CsVWCl7 in P42/mmc
functional: r²SCAN+rVV10
largest atomic moment: 2.29 μB
magnetisation: 0.03 T
size of the spin polarisation at Fermi level: 13 %
lead of parallel spins over the best other order: -28 meV per magnetic atom

ZrHfN2 in R-3m
functional: r2SCAN
energy of formation: -1.9 eV per atom

FeNiKF6 in Imma
functional: r²SCAN+U
remark: the magnetic order is undecided
net moment: 0.3 μB per atom

LuBr2F in P63/mmc
functional: r²SCAN+rVV10
volume: 23 Å³ per atom

cubic perovskite PbGeO3
functional: r2SCAN
density: 9.61 g/cm³
energy above competing phases: 177 meV/atom
cohesive energy: 4.51 eV/atom
expt.: PbGeO3 (phase not stated): density 6.54 g/cm³ (single crystal)

YTeCl in P4/nmm
functional: HSE06
calculated band gap: 1.2 eV

SnZrCa2O6 in P21/c
functional: PBE
volume: 13 Å³ per atom

MgZn2-type Ru2Gd
functional: r2SCAN
energy of formation: -0.3 eV per atom
expt.: formation enthalpy -65.1 kJ/mol (powder, direct synthesis calorimetry)

Ca2Zr3O8 in Pm, no spin
functional: r2SCAN
volume: 13 Å³ per atom

AlGa2S3Cl3 in P1
functional: PBE
energy of formation: -1.0 eV per atom

RbNaTe2 in P63/mmc
functional: r²SCAN+rVV10
energy of formation: -0.9 eV per atom

Sr2OI2 in Ibam
functional: PBE
calculated least direct gap: 3.32 eV